DFT results

PBEsol predicts that F3K3O3W (R3) has a lowest optical phonon at the zone centre (negative if imaginary) of 79.52 cm⁻¹, a mean electronic relative permittivity of 2.460, a long-wavelength refractive index (mean over directions) of 1.569 and a birefringence (extraordinary less ordinary index) of -0.069. optB88-vdW predicts that CoTiW2 (Imm2) has a magnetic moment of 0.30 μB per atom. PBEsol gives AsB4PSb2 (R3m) a formation energy of 0.18 eV per atom. evGW0@r2SCAN gives strontium orthostannate (Sr2SnO4) (Pbam) a calculated band gap of 4.44 eV. As measured, Sr2SnO4 (Cmce) has an optical gap of 4.6 eV (roughly, at an unstated temperature, by optical absorption).